With AM05, we obtain for fcc Fe (Fm-3m) (-0.5% uniaxial strain along [110]) a net spin moment of 2.36 μ_B/atom. In experiments on Fe (fcc, Fm-3m), the saturation moment per atom is 2.5 μB (film, metastable fcc, epitaxial, high-spin, lattice constant 3.65 A).
With r2SCAN, we obtain for TiIr2Al5 (I4/mmm) a crystal density of 7.907 g/cc, a mean NN distance of 2.584 angstrom, a lattice parameter along the a axis of 4.026 angstrom, a cell length c of 14.70 angstrom and a mean distance d_avg of the 12 nearest atoms from the Ir site of 2.676 angstrom.
Calculations on tetragonal BaAl2NbO6 (I-42m, tetragonal) (at 6 GPa) with r2SCAN yield a relative change in volume ΔV/V_0 of -2.867 %.
Calculations on cubic YbPd2 (Fd-3m, cubic) with r2SCAN-L yield an E_form of -0.86 eV atom⁻¹.
With MACE-MPA-0 (machine-learned potential), we obtain for rhombohedral Rb2InBiCl6 (R3, rhombohedral) a lowest zone-centre optic mode frequency (negative when imaginary) of 43.99 1/cm.
With r2SCAN, we obtain for Ti2ScN (R-3m) an E_form of -0.97 eV atom⁻¹.
With r2SCAN, we obtain for monoclinic YScN2 (C2/m, monoclinic) (-3% uniaxial strain along [010]) an average volume per atom of 12.9 Å³ per atom.
With r2SCAN, we obtain for orthorhombic La2YBiTe2 (Imm2, orthorhombic) (+2.4% uniaxial strain along [001]) an average volume per atom of 33.7 Å³ per atom.
Calculations on hexagonal ZrTaAl (P6_3/mmc, hexagonal) with HSE06 yield a calculated E_gap of 0.00 eV.
With PET-OMat-S (machine-learned potential), we obtain for tetragonal ZrTl2Ga (I4/mmm, tetragonal) a B_0 of 70 GPa.
With HSE06, we obtain for orthorhombic SrZrO3 (Pnma, orthorhombic) (+3% biaxial strain in the (100) plane, other dimensions held) a calculated minimum direct energy gap of 5.056 eV, a strain energy per atom of 27.50 meV atom⁻¹ and a half-trace of the in-plane stress tensor (compression negative) of 9.949 GPa.
With r2SCAN, we obtain for CO2 (R-3c) (at 1 GPa) a median energy of optical excitations of 9.953 eV.
With optB88-vdW, we obtain for TaGe2 (Pnma) a calculated E_gap of 0.00 eV. In the lab, TaGe2 (C40, P6222) shows a band gap of 0 eV (a metal, no gap).
Calculations on rock-salt ZrN (Fm-3m, cubic) with rev-vdW-DF2 yield a B_0 of 261 GPa. Experiment gives it a bulk modulus of 216 GPa (single crystal, from measured single-crystal elastic constants).
With r2SCAN-L, we obtain for MnCoNi2Al4 (P4/mmm) a DOS near E_F (about ±0.2 eV) of 0.598 states/eV per atom.
Calculations on orthorhombic La3Ni2Sn7 (Cmmm, orthorhombic) with SevenNet-0 (machine-learned potential) yield an average volume per atom of 25.1 Å³ per atom.
Calculations on monoclinic LiLu2NbO6 (P2_1/c, monoclinic) (-0.8% biaxial strain in the (010) plane) with HISS+SOC yield a calculated E_gap of 6.03 eV.
Calculations on Hf8NiCo3 (P4/mmm) (+2.25% biaxial strain in the (001) plane) with r2SCAN yield an average volume per atom of 18.1 Å³ per atom.
Calculations on rhombohedral In3AlSb4 (R-3m, rhombohedral) with PET-OMat-S (machine-learned potential) yield an average volume per atom of 27.7 Å³ per atom.
With LDA, we obtain for Sc2O3 (R-3) (remark: doubtful: it includes the strain energy of another functional's geometry) a ΔE (vs. C2/m phase) of 12.82 meV atom⁻¹.
With SevenNet-l3i5+D3(BJ) (machine-learned potential), we obtain for inverse perovskite Ti3InN an E_form of -0.99 eV atom⁻¹.
With LDA, we obtain for Ag3AsSe4 (P-43m) an E_form of 0.03 eV atom⁻¹.
With rVV10, we obtain for C5H5FBrN (P21/m) (remark: doubtful) an electron effective mass m* of 2.56 m0.
Calculations on tetragonal NbW2Re4 (I4mm, tetragonal) with r2SCAN yield an average volume per atom of 15.6 Å³ per atom.